When the (100) face of Sr2Ga2S5 (Pbca) (top layer a half layer of Sr2S2, then S, from the bulk band edges) is calculated with HSE06, the ionization potential is 5.69 eV.

When the (010) face of Ba2Ta2O7 (Cmcm) (top layer 2 O, then Ba, from the bulk band edges) is calculated with HSE06, the ionization potential is 8.05 eV.

When the (331) face of Cs2SnI6 (Fm-3m) (top layer 2 I (out of CsI3), then CsI (out of CsI3) and Sn, from the bulk band edges) is calculated with r²SCAN+rVV10, the ionization potential is 6.14 eV. Measurements on Cs2SnI6 (Fm-3m) find an ionisation energy of 5.94 eV (powder, 300 K, UPS).

We ran r2SCAN on the (100) face of MgZn2O3 (Imm2) (top layer MgZn2O3, then MgZn2O3, from the bulk band edges) and found that its ionization potential is 5.91 eV.